First-principles data

tetragonal Cu2CdTiS4 (No. 121)
functional: HSE06
calculated band gap: 1.77 eV

orthorhombic WP2 (No. 36), under +4.5% shear between [010] and [100]
functional: r²SCAN
electron-phonon coupling constant λ: 0.195
electrons' mean free path at 300 K: 15.93 nm

Al4GeHfO10 (Amm2)
functional: PBEsol
volume: 10.5 Å³/atom

orthorhombic InGa2P3 (No. 36), ε_biax = +2.4% in the (100) plane
functional: PBEsol
remark: without LO-TO splitting
highest zone-center phonon frequency: 357 cm-1

tetragonal Hf3Ru2Cu (No. 123)
functional: SOGGA
volume: 16.3 Å³/atom

gahnite (ZnAl2O4), ε_biax = -1% in the (110) plane
functional: MS-PBEl
volume: 9.5 Å³/atom
experimental value: unstrained ZnAl2O4 (Fd-3m): volume = 9.46 Å³/atom (diffraction)

monoclinic ZrTi2S3H3Br3 (No. 8)
functional: rVV10
volume: 16.9 Å³/atom

monoclinic Th3Se3H3IBr2 (No. 8)
functional: HSE06+D3(BJ)
remark: without LO-TO splitting
highest zone-center phonon frequency: 1180 cm-1

tetradymite-type Hf2PTe2
functional: optB88-vdW
volume: 25.5 Å³/atom

BaZnGa2Al (I-4m2)
functional: r²SCAN
lowest optical phonon at the zone centre (negative if imaginary): 74.81 cm⁻¹

orthorhombic SrCa2Ga4 (No. 71), ε_biax = +3.6% in the (001) plane
functional: PBEsol
remark: doubtful: the k-mesh, or the interpolation on it, may be too coarse; without LO-TO splitting
highest zone-center phonon frequency: 205 cm-1

Zr2PdBi3 (P-4m2)
functional: r2SCAN+SOC
volume: 24.3 Å³/atom

tetragonal AlSc3Ru2 (No. 123)
functional: PBEsol
elastic constant C33: 157.2 GPa
elastic constant C44: 60.67 GPa
Drude plasma energy (mean over directions): 5.166 eV
Drude plasma energy (in the basal plane): 5.476 eV
Drude plasma energy (along c): 4.483 eV
resistivity times mean free path, ρλ (mean over directions): 11.25 10⁻¹⁶ Ω m²

cubic BaPbO3 (Pm-3m)
functional: PBEsol
volume: 15.9 Å³/atom
experimental value: BaPbO3 (C2/m): volume = 15.47 Å³/atom (diffraction)

HfZrTiSe6 (P312)
functional: optB88-vdW
volume: 24.6 Å³/atom

rhombohedral Ge3H12GaN (No. 160)
functional: HSE06+D3
density: 2.378 g/cm³
mean distance to the nearest neighbour: 1.556 Å
lattice constant a: 10.48 Å
lattice constant c: 6.906 Å
mean distance from the Ge site to its 3 nearest neighbours: 1.521 Å

NbCu5 (Cmmm)
functional: PBEsol
lowest optical phonon at the zone centre (negative if imaginary): -46.32 cm⁻¹

Sr3Sc2O6 (I4/mmm), on the lattice of Sr3Al2O6
functional: DD-r2SCANH
calculated smallest direct gap: 5.068 eV

cubic SrZrRhAl (No. 216)
functional: HSE06
mean electron effective mass: 0.26 m_e

SnTe (R-3m), +1.5% biaxial strain in the (0001) plane
functional: rVV10
volume: 35.4 Å³/atom
experimental value: unstrained SnTe (Fm-3m): volume = 31.45 Å³/atom (diffraction)

Ru4Al3Ge (P4/mmm)
functional: r²SCAN
calculated band gap: 0.00 eV

Nb4Ni (C2/m), on the lattice of Nb4Pd
functional: PBEsol
calculated band gap: 0.00 eV

tetragonal ordered Fe3Sn0.5Si0.5 (No. 123)
functional: r²SCAN
remark: doubtful: it relaxed to a cell whose proportions differ from the given one's by over 8%
elastic constant C13: 144.1 GPa
elastic constant C33: 147.4 GPa
elastic constant C44: 119.0 GPa
largest spin moment on one atom: 2.753 μB
Poisson's ratio (Hill average): 0.404
longitudinal speed of sound in a polycrystal: 4.950 km/s

tetragonal HfNb2O4 (No. 141)
functional: PBEsol
lowest optical phonon at the zone centre (negative if imaginary): -203.5 cm⁻¹

cubic InNiSb (No. 216)
functional: RPA@r2SCAN
formation energy: -0.20 eV/atom

cubic Hf2MnIr (No. 225)
functional: r2SCAN+rVV10
remark: doubtful
mean Fermi velocity: 4.149 10⁵ m/s

cubic YMnCo4 (No. 216)
functional: OFR2
volume: 13.4 Å³/atom

orthorhombic Na2ZnSiS2Se2 (No. 42), ε_biax = -1.2% in the (010) plane
functional: PBEsol
static dielectric constant: 7.5

hexagonal close-packed Ti
functional: LDA
density of states within about 0.2 eV of the Fermi level: 1.163 states/eV per atom
mean Fermi velocity: 2.643 10⁵ m/s
Drude plasma energy (mean over directions): 4.070 eV
Drude plasma energy (in the basal plane): 4.033 eV
Drude plasma energy (along c): 4.144 eV
resistivity times mean free path, ρλ (mean over directions): 10.93 10⁻¹⁶ Ω m²
experimental value: plasma energy = 2.52 eV (Drude fit by eye to infrared optical constants)

B1 LaAs
functional: LDA
volume: 27.9 Å³/atom
experimental value: volume = 28.72 Å³/atom (diffraction)

ε-Ni3N, ε_biax = +1.2% in the (10-10) plane
functional: PBEsol+DMFT
largest lasting moment of a d shell in the paramagnet: 0.103 μB
largest instantaneous moment of a d shell: 1.074 μB
mass enhancement of the quasiparticles: 1.553

trigonal ordered Hg0.375Mg0.625S0.625Se0.375 (No. 156)
functional: PET-MAD-S 1.6 (machine-learned potential)
bulk modulus: 53 GPa